[PET-MAD-S 1.6 (machine-learned potential)] orthorhombic Rh₅Ti [Cmmm], uniaxially strained by +1% along [001]: mean atomic volume = 14.0 Å^3/atom
[DFT (PBEsol)] tetragonal Al₃Cu₄Ti [I4/mmm]: mean atomic volume = 13.1 Å^3/atom
[PET-OMAD-S (machine-learned potential)] o-HfO₂ [Pca2₁], -1% biaxial strain parallel to (100): mean atomic volume = 10.8 Å^3/atom [experimental value: unstrained HfO2 (P21/c): volume 11.53 Å³/atom (diffraction)]
[optB88-vdW] In2AlBi3 [Cm]: mean atomic volume = 29.6 Å^3/atom
[DFT (PBEsol)] LiGaSeS [I212121]: mean atomic volume = 21.3 Å^3/atom
[MACE-MPA-0 (machine-learned potential)] orthorhombic Mo₂Ti₃Zn [Cmmm]: mean atomic volume = 15.8 Å^3/atom
[TM] La3Sb2Te [P-3m1]: mean atomic volume = 33.8 Å^3/atom
[WC] B2 LuZn: mean atomic volume = 19.7 Å^3/atom [experimental value: volume 21.27 Å³/atom (diffraction)]
[r2SCAN+SOC] trigonal CN₃Nb₂V₂ [P3m1]: mean atomic volume = 9.9 Å^3/atom
[MACE-MPA-0 (machine-learned potential)] triclinic AsAuO₄Pb [P-1] (remark: doubtful: it relaxed to a cell whose proportions differ from the given one's by over 8%): mean atomic volume = 18.3 Å^3/atom
[DFT (PBEsol)] trigonal MoP₂V [P-3m1]: mean atomic volume = 13.5 Å^3/atom
[LAK] cubic PdSi₂ [Fm-3m]: mean atomic volume = 16.4 Å^3/atom